Computed values

Compound, Space group, expt., Method, Remark, Computed energy gap [eV]
Br4 Cs5 F1, #79, -, hybrid DFT (HSE06), -, 5.50
Ag3 Au1 Se2, #155, "Ag3 Au1 Se2 (I4132): band gap 0.9 eV (powder, diffuse reflectance)", hybrid DFT (HSE06), -, 0.61
K1 P2 S7 V1, #5, -, hybrid DFT (HSE06), -, 2.44
Sc1 Si1 Zn11, #12, -, DFT (r2SCAN), -, 0.00
Tb3DyN4, Pm-3m, -, hybrid DFT (HSE06), 4f levels left out, 0.81
NiSn3, P63/m, -, DFT (r2SCAN), -, 0.00
LiAcIr2Ga2, P-3m1, -, DFT (r2SCAN), -, 0.00
B3 Mg2 Rh5, #127, -, DFT (r2SCAN), -, 0.00
Al1 Co1 Mn1 O4, #91, -, hybrid DFT (HSE06), -, 1.89
Br7 Na3 Nb1, #8, -, r2SCAN+rVV10, -, 0.47
Pt5 Sc6 Sn1, #10, -, DFT (r2SCAN), -, 0.00
Ge2 Ir1 Rh1 Ta2, #6, -, hybrid DFT (HSE06), -, 1.62
Rh5IrPd2, I4/mmm, -, DFT (r2SCAN), -, 0.00
Mg1 Mn1 O6 V2, #8, -, hybrid DFT (HSE06), -, 3.51
Bi2 Mg1 Se4, #166, -, GW (G0W0@r2SCAN), -, 1.37
LiCdScBr6, P-31c, -, hybrid DFT (HSE06), -, 4.13